{"compound": "VCuRb2S4", "space_group": "Fddd", "system": "structure from r2SCAN with the rVV10 vdW correction", "method": "r2SCAN with spin-orbit coupling", "calculated band gap [eV]": 1.5}
{"compound": "orthorhombic holmium orthoferrite", "method": "PBE+U", "static permittivity": 29}
{"compound": "eta-Ni2Ti4O", "method": "rVV10", "net moment [μB per atom]": 0.1}
{"compound": "AlB2-type MgB2", "space_group": "P6/mmm", "method": "BEEF-vdW", "longitudinal speed of sound [km/s]": 10.9, "transverse speed of sound [km/s]": 6.78, "Debye temperature [K]": 1019, "experimental value": "Debye temperature = 965 K (polycrystal, calorimetric)"}
{"compound": "orthorhombic lanthanum indate", "space_group": "Pnma", "system": "structure from r2SCAN relaxation", "method": "LAK", "calculated least direct gap [eV]": 3.85}
{"compound": "Au2Ho", "space_group": "I4/mmm", "method": "r2SCAN+D3", "volume [Å³ per atom]": 20, "experimental value": "volume = 20.15 Å³/atom (diffraction)"}
{"compound": "α-bismuth niobate", "method": "BLYP", "electronic permittivity": 5.66}
{"compound": "zinc-blende ZnSe", "method": "DFT-r2SCAN", "remark": "without LO-TO splitting", "top optical phonon [cm⁻¹]": 204, "experimental value": "highest zone-centre phonon = 205 cm⁻¹ (zinc blende, powder, 300 K, Raman scattering)"}
{"compound": "IrSe2", "space_group": "Pnma", "method": "HSE06, corrected for spin-orbit coupling", "calculated least direct gap [eV]": 1.12}
{"compound": "CoSc2", "space_group": "I4/mcm", "method": "r2SCAN+D3", "volume [Å³ per atom]": 18, "experimental value": "volume = 19.04 Å³/atom (diffraction)"}
{"compound": "Ruddlesden-Popper Zr2Ba3S7", "space_group": "P4_2/mnm", "method": "HSE06+D3", "volume [Å³ per atom]": 26, "experimental value": "volume = 26.32 Å³/atom (153 K, diffraction)"}
{"compound": "NaAsS2", "space_group": "P2_1/c", "method": "HSE06+D3", "volume [Å³ per atom]": 21, "experimental value": "volume = 23.00 Å³/atom (diffraction)"}
{"compound": "V2Ta Laves phase", "space_group": "Fd-3m", "method": "PBE0", "remark": "from a calculation that gave no moduli", "elastic constant C11 [GPa]": 256, "elastic constant C12 [GPa]": 211, "elastic constant C13 [GPa]": 211, "elastic constant C33 [GPa]": 256, "elastic constant C44 [GPa]": -11.5, "elastic constant C66 [GPa]": -11.5}
{"compound": "D024 ZrPd3", "space_group": "P63/mmc", "method": "r2SCAN+D3", "energy of formation [eV per atom]": -0.9, "experimental value": "formation enthalpy = -337.6 kJ/mol (powder, direct synthesis calorimetry)"}
{"compound": "cubic BZO", "method": "r2SCAN+D3", "lattice constant a [Å]": 4.194, "experimental value": "a = 4.193 Å (cubic perovskite)"}
{"compound": "cubic SrF2", "space_group": "Fm-3m", "method": "r2SCAN-L", "TO phonon at Γ [cm⁻¹]": 223, "experimental value": "zone-centre TO phonon = 217 cm⁻¹ (fluorite)"}
{"compound": "hexagonal Mn5Si3", "space_group": "P6_3/mcm", "method": "HSEsol", "volume [Å³ per atom]": 13, "experimental value": "volume = 12.38 Å³/atom (diffraction)"}
{"compound": "calcite-type ferrous carbonate", "system": "structure from r2SCAN relaxation", "method": "DFT-HSE06", "remark": "on the structure from r²SCAN, of the electrons alone, at long wavelengths", "refractive index": 1.80, "birefringence": 0.225, "experimental value": "refractive index = 1.79 (siderite, at 589 nm, mean of principal indices), size of the birefringence = 0.239 (siderite, at 589 nm)"}
{"compound": "arsenic(III) iodide (AsI3)", "space_group": "R-3", "method": "DFT-r2SCAN", "lattice constant c [Å]": 21.817, "experimental value": "a = 7.208, c = 21.415 Å (rhombohedral molecular, 300 K, hexagonal setting, synchrotron powder XRD)"}
{"compound": "NH4Cl", "space_group": "P-43m", "method": "r2SCANh", "elastic constant C33 [GPa]": 47.5, "elastic constant C44 [GPa]": 13.2, "elastic constant C66 [GPa]": 13.2}
{"compound": "SmScO3", "space_group": "Pnma", "method": "r2SCAN0", "energy of formation [eV per atom]": -3.9}
{"compound": "lithium zinc phosphate (LiZnPO4)", "space_group": "Cc", "method": "r2SCAN0", "energy of formation [eV per atom]": -2.4}
{"compound": "Ir2La", "space_group": "Fd-3m", "method": "HSEsol", "volume [Å³ per atom]": 18, "experimental value": "volume = 18.92 Å³/atom (diffraction)"}
{"compound": "IrHo", "space_group": "Pm-3m", "method": "BLYP", "lattice constant a [Å]": 3.464, "experimental value": "a = 3.383 Å (CsCl type)"}